Relaxed structures from a DFT study of interstitial Ni in MoTe2 (P63/mmc)

They can include metastable forms and reference structures, such as a clean host or a free molecule. Learned potentials proposed many of the starting structures, and made any amorphous part.

A periodic cell (Mo18NiTe36, charge +2, net moment 2 μB), relaxed in DD-RSH-CAM with forces of up to 0.16 eV/Å left:
55
Lattice="10.6266 0 0 5.3133 9.2029 0 0 0 14.1809" pbc="T T T"
Ni 3.49 2.022 0.504
Te 5.444 0.972 1.839
Te 8.851 1.031 1.818
Te 7.114 4.109 1.807
Te 10.618 4.099 1.802
Te 3.565 4.237 1.841
Te 8.858 7.147 1.802
Te 5.317 7.152 1.817
Te 12.401 7.162 1.799
Te 1.605 0.924 1.871
Mo 3.529 2.037 3.508
Mo 7.109 2.078 3.6
Mo 10.582 2.073 3.611
Mo 5.356 5.119 3.602
Mo 8.867 5.118 3.588
Mo 12.366 5.127 3.586
Mo 7.087 8.124 3.612
Mo 10.623 8.146 3.586
Mo 14.161 8.174 3.595
Te 1.785 1.03 5.337
Te 5.294 1.035 5.324
Te 3.543 4.069 5.324
Te 8.846 1.022 5.388
Te 7.112 4.105 5.389
Te 10.63 4.109 5.389
Te 5.307 7.151 5.391
Te 8.874 7.151 5.39
Te 12.396 7.157 5.379
Te 7.104 2.049 8.8
Te 10.609 2.044 8.803
Te 5.328 5.126 8.799
Te 12.38 5.126 8.798
Te 7.076 8.164 8.802
Te 10.63 8.158 8.798
Te 3.546 2.046 8.859
Te 8.857 5.113 8.867
Te 14.162 8.174 8.862
Mo 1.703 0.983 10.578
Mo 5.401 0.973 10.576
Mo 8.858 1.056 10.606
Mo 7.056 4.074 10.603
Mo 10.666 4.072 10.604
Mo 3.544 4.192 10.576
Mo 5.344 7.143 10.605
Mo 12.365 7.139 10.606
Mo 8.859 7.204 10.604
Te 3.555 2.051 12.156
Te 8.855 5.111 12.35
Te 7.091 2.039 12.391
Te 10.623 2.036 12.39
Te 5.314 5.12 12.392
Te 12.393 5.118 12.398
Te 7.076 8.179 12.391
Te 10.631 8.172 12.398
Te 14.163 8.174 12.357

A periodic cell (Mo18NiTe36, charge -1, atomic moments summing to 1 μB), relaxed in r2SCAN+rVV10 with forces of up to 0.30 eV/Å left:
55
Lattice="10.6266 0 0 5.3133 9.2029 0 0 0 14.1809" pbc="T T T"
Te 8.782 1.05 1.719
Te 1.843 1.056 1.715
Te 10.641 4.169 1.659
Te 5.305 7.084 1.719
Te 8.939 7.127 1.667
Te 12.326 7.123 1.673
Te 5.32 1.029 1.77
Te 3.538 4.102 1.777
Te 7.135 4.123 1.79
Ni 0.008 0.007 3.001
Mo 10.599 2.327 3.549
Mo 7.312 8.005 3.545
Mo 3.557 2.056 3.554
Mo 7.068 2.066 3.561
Mo 5.319 5.09 3.561
Mo 12.325 5.134 3.555
Mo 8.98 5.168 3.558
Mo 13.928 8.029 3.551
Mo 10.617 8.131 3.554
Te 1.73 0.994 5.244
Te 5.316 1.032 5.348
Te 8.875 0.999 5.264
Te 3.538 4.096 5.342
Te 7.129 4.117 5.335
Te 5.309 7.17 5.275
Te 8.92 7.14 5.444
Te 12.337 7.13 5.442
Te 10.644 4.147 5.455
Te 3.537 2.042 8.819
Te 7.085 2.043 8.819
Te 10.625 2.04 8.829
Te 5.311 5.112 8.818
Te 8.852 5.112 8.839
Te 12.398 5.113 8.836
Te 7.081 8.181 8.828
Te 10.625 8.183 8.836
Te 14.17 8.181 8.832
Mo 1.774 1.025 10.627
Mo 5.316 1.032 10.62
Mo 8.854 1.029 10.627
Mo 3.549 4.09 10.619
Mo 7.079 4.089 10.62
Mo 10.631 4.088 10.626
Mo 5.318 7.156 10.625
Mo 8.855 7.165 10.628
Mo 12.401 7.162 10.627
Te 3.544 2.047 12.418
Te 7.078 2.048 12.421
Te 10.625 2.042 12.423
Te 5.311 5.106 12.419
Te 8.849 5.109 12.414
Te 12.402 5.109 12.414
Te 7.081 8.18 12.424
Te 10.627 8.186 12.416
Te 14.171 8.18 12.421

A periodic cell (Mo18NiTe36, charge +2, net moment 2 μB), relaxed in DD-RSH-CAM:
55
Lattice="10.6266 0 0 5.3133 9.2029 0 0 0 14.1809" pbc="T T T"
Te 1.789 1.014 1.843
Te 5.302 1.011 1.845
Te 8.86 1.022 1.78
Te 3.547 4.088 1.794
Te 7.088 4.091 1.777
Te 10.634 4.092 1.773
Te 5.322 7.16 1.792
Te 8.861 7.174 1.844
Te 12.401 7.158 1.794
Mo 7.097 2.047 3.554
Mo 10.61 2.047 3.556
Mo 3.541 2.055 3.6
Mo 5.319 5.104 3.564
Mo 8.853 5.086 3.555
Mo 12.391 5.101 3.565
Mo 7.068 8.165 3.599
Mo 10.642 8.163 3.601
Mo 14.17 8.178 3.563
Te 8.86 1.029 5.339
Te 7.094 4.086 5.339
Te 10.625 4.086 5.34
Te 1.757 1.032 5.356
Te 5.336 1.032 5.355
Te 3.548 4.106 5.353
Te 5.303 7.149 5.356
Te 8.859 7.136 5.356
Te 12.42 7.148 5.354
Te 3.538 2.067 8.819
Te 7.095 2.055 8.819
Te 10.605 2.055 8.82
Te 5.303 5.118 8.835
Te 8.85 5.098 8.822
Te 12.399 5.117 8.834
Te 7.062 8.171 8.819
Te 10.64 8.171 8.818
Te 14.165 8.175 8.836
Mo 1.756 1.04 10.573
Mo 5.33 1.038 10.575
Mo 8.854 1.026 10.611
Mo 3.544 4.118 10.619
Mo 7.079 4.099 10.61
Mo 10.634 4.102 10.609
Mo 8.857 7.149 10.575
Mo 5.301 7.157 10.62
Mo 12.414 7.156 10.618
Te 3.537 2.029 12.329
Te 7.095 8.192 12.329
Te 10.609 8.189 12.332
Te 7.076 2.043 12.382
Te 10.623 2.045 12.381
Te 5.31 5.113 12.397
Te 8.851 5.116 12.38
Te 12.39 5.111 12.401
Te 14.165 8.181 12.394
Ni 3.542 0.001 14.178
